TaVB2 (space group P-6m2, no. 187)
functional: MACE-MPA-0 (machine-learned potential)
formation energy per atom: 0.07 eV/atom

Pb4Te3Se (space group Pm-3m, no. 221)
functional: PBEsol
compression modulus: 47 GPa

TaZrC2 (space group P4/mmm, no. 123), 1 + 1 superlattice
functional: r2SCAN
cell volume per atom: 12.0 Å^3/atom

osbornite (TiN), +1% uniaxial strain along [111]
functional: SevenNet-l3i5 (machine-learned potential)
cell volume per atom: 9.6 Å^3/atom
measured: unstrained TiN (Fm-3m): volume = 9.49 Å³/atom (diffraction)

ZnNaP (space group P4/nmm, no. 129)
functional: PET-OMAD-S (machine-learned potential)
elastic constant C44: 24.98 GPa
VRH Poisson's ratio: 0.254
longitudinal wave velocity of the polycrystalline aggregate: 4.776 km/s
isotropic aggregate VS: 2.742 km/s
Debye temperature from elastic constants: 343.7 K

Al3Au (space group P6_3/mmc, no. 194)
functional: r2SCAN
cell volume per atom: 17.6 Å^3/atom

SnCaN2 (space group R-3m, no. 166)
functional: r2SCAN
calculated Eg: 0.58 eV

AlBN2 (space group P3m1), -0.75% uniaxial strain along [1-100]
functional: PBEsol
compression modulus: 256 GPa

layered hexagonal MoMgN2, at 12 GPa
functional: PET-OMat-S (machine-learned potential)
lattice thermal conductivity at 300 K, averaged over x, y and z: 72.12 W m⁻¹ K⁻¹
phonon thermal conductivity perpendicular to the c-axis at 300 K: 89.53 W m⁻¹ K⁻¹
c-axis phonon thermal conductivity κph at T = 300 K: 37.31 W m⁻¹ K⁻¹
mean phonon thermal conductivity κph at 300 K, excluding phonon-isotope scattering: 92.96 W m⁻¹ K⁻¹

AlInPAs (space group P3m1, no. 156), +1.5% biaxial strain in the (0001) plane
functional: PBEsol
a: 4.137 Å
c-axis length: 6.641 Å
ρ: 4.178 g/cm^3
mean NN distance: 2.448 Å
minimum first-shell coordination distance d_min of Al: 2.371 Å
maximum first-shell Al–neighbour separation r_max: 2.507 Å

Sc2C (space group P-3m1)
functional: PBEsol
remark: without LO-TO splitting
highest optical phonon frequency at Γ: 477 cm⁻¹

Al2W3Ti3 (space group R32, no. 155)
functional: r2SCAN
formation energy per atom: -0.17 eV/atom